Computed values

With r2SCAN meta-GGA, we obtain for C10H9BrN4S (P-1, triclinic) an electronic band gap at the r2SCAN level without SOC of 2.50 eV. With r2SCAN meta-GGA, we obtain for NbB5O10 (P21/c) an electronic band gap at the r2SCAN level without SOC of 4.10 eV. With r2SCAN meta-GGA, we obtain for C5H9NO2 (P2_12_12_1, orthorhombic) an electronic band gap at the r2SCAN level without SOC of 5.51 eV. Calculations on Cs2MgCd2Te4 (C2/m, monoclinic) with r2SCAN meta-GGA yield an electronic band gap at the r2SCAN level without SOC of 2.11 eV. Calculations on Ba2YScTe5 (Cmc2_1, orthorhombic) with r2SCAN meta-GGA yield an electronic band gap at the r2SCAN level without SOC of 1.26 eV. With r2SCAN meta-GGA, we obtain for C32H34N4O6 (P-1, triclinic) an electronic band gap at the r2SCAN level without SOC of 1.76 eV. With r2SCAN meta-GGA, we obtain for K4CaBr6 (R-3c, rhombohedral) an electronic band gap at the r2SCAN level without SOC of 5.09 eV. Calculations on Ge(PO4)F (Pnma, orthorhombic) with r2SCAN meta-GGA yield an electronic band gap at the r2SCAN level without SOC of 4.23 eV. Calculations on CaAgCl3 (C2/m, monoclinic) with r2SCAN meta-GGA yield an electronic band gap at the r2SCAN level without SOC of 3.67 eV. With r2SCAN meta-GGA, we obtain for NaSrVS4 (P21/m) an electronic band gap at the r2SCAN level without SOC of 1.41 eV. With r2SCAN meta-GGA, we obtain for MgAl2TiO6 (R3, rhombohedral) an electronic band gap at the r2SCAN level without SOC of 3.90 eV. Calculations on C6H4Br2S (P2_1/c, monoclinic) with r2SCAN meta-GGA yield an electronic band gap at the r2SCAN level without SOC of 2.76 eV. With r2SCAN meta-GGA, we obtain for Y2Cr3O12 (yttrium chromate(VI)) (P-1, triclinic) an electronic band gap at the r2SCAN level without SOC of 2.21 eV. Calculations on CaAu2GeSe2S2 (C2, monoclinic) with r2SCAN meta-GGA yield an electronic band gap at the r2SCAN level without SOC of 1.28 eV. With r2SCAN meta-GGA, we obtain for Ba2PdH2S10O34 (P-1, triclinic) an electronic band gap at the r2SCAN level without SOC of 2.08 eV. With r2SCAN meta-GGA, we obtain for Bi2Sn2O7 (bismuth stannate) (Cc, monoclinic) an electronic band gap at the r2SCAN level without SOC of 3.10 eV. When Bi2Sn2O7 (phase not stated) is measured, the optical gap is 2.75 eV (Tauc plot, hydrothermal powder, UV-vis diffuse reflectance). Calculations on LaHfF7 (P2_1, monoclinic) with r2SCAN meta-GGA yield an electronic band gap at the r2SCAN level without SOC of 7.37 eV. Calculations on C10H8Cl2O4 (P-1, triclinic) with r2SCAN meta-GGA yield an electronic band gap at the r2SCAN level without SOC of 3.52 eV. Calculations on C16H16ClNO4 (Cc) with r2SCAN meta-GGA yield an electronic band gap at the r2SCAN level without SOC of 3.20 eV. With r2SCAN meta-GGA, we obtain for RbPaO2S (P4mm, tetragonal) an electronic band gap at the r2SCAN level without SOC of 2.38 eV. With r2SCAN meta-GGA, we obtain for Cs2Hg3S4 (Ibam, orthorhombic) an electronic band gap at the r2SCAN level without SOC of 2.30 eV. In the lab, it shows an optical gap of 2.8 eV (roughly, at an unstated temperature). With r2SCAN meta-GGA, we obtain for SnOF2 (Pca2_1, orthorhombic) an electronic band gap at the r2SCAN level without SOC of 3.02 eV. Calculations on Sr2SnSe5 (P2_12_12, orthorhombic) with r2SCAN meta-GGA yield an electronic band gap at the r2SCAN level without SOC of 1.31 eV. With r2SCAN meta-GGA, we obtain for KNaPtH6 (P312, trigonal) an electronic band gap at the r2SCAN level without SOC of 4.31 eV. With r2SCAN meta-GGA, we obtain for C11H14O5 (P2_1, monoclinic) an electronic band gap at the r2SCAN level without SOC of 3.83 eV. With r2SCAN meta-GGA, we obtain for C10H12AgF4N2NbO3 (Cmme, orthorhombic) an electronic band gap at the r2SCAN level without SOC of 2.17 eV. With r2SCAN meta-GGA, we obtain for GeAs2Te4 (Pnma, orthorhombic) an electronic band gap at the r2SCAN level without SOC of 0.67 eV. With r2SCAN meta-GGA, we obtain for Ba2Sr3As4 (P2_1/c, monoclinic) an electronic band gap at the r2SCAN level without SOC of 0.96 eV. With r2SCAN meta-GGA, we obtain for CsRb2BAs2 (C2/c) an electronic band gap at the r2SCAN level without SOC of 1.92 eV. With r2SCAN meta-GGA, we obtain for NaCa2AcS4 (P2/m, monoclinic) an electronic band gap at the r2SCAN level without SOC of 2.19 eV. Calculations on KSb (P2_1/c, monoclinic) with r2SCAN meta-GGA yield an electronic band gap at the r2SCAN level without SOC of 0.96 eV. Measurements on it find a band gap of 0.9 eV. Calculations on Y3Sb5O12 (I-43m, cubic) with r2SCAN meta-GGA yield an electronic band gap at the r2SCAN level without SOC of 3.61 eV.